First-principles data

## monoclinic AlInN₂ (space group Pm, no. 6), Pm ordering, 56% unlike pairs
SCAN results
remark: doubtful: the cells may differ in a second way, such as a distortion that only some of them made, so their differences needn't come from the stated change
computed Eg (direct): 1.702 eV
lab value: Al0.5In0.5N (alloy, wurtzite, P63mc): optical gap 2.56 eV (film, sputtered on sapphire, degenerate n-type 10^20-10^21 cm-3, Burstein-Moss shifted)

## trigonal B₃GaN₂P₂ (space group P3m1, no. 156)
GFN1-xTB (tight binding) results
remark: doubtful: the gap is so narrow that the bands may be crossed or inverted
computed Eg (direct): 0.079 eV

## GaAl3N4 (space group P3m1)
PBE0 results
computed Eg (direct): 5.601 eV
lab value: Al0.75Ga0.25N (alloy, wurtzite, P63mc): band gap 5.25 eV (film, 300 K, deep-UV photoluminescence)

## monoclinic ZnV₂O₆ (zinc metavanadate) (space group C2, no. 5), biaxially strained by +0.75% in the (001) plane
r2SCAN results
computed Eg (direct): 2.912 eV
lab value: unstrained ZnV2O6 (C2/m): smallest direct gap 2.6 eV (powder, diffuse reflectance)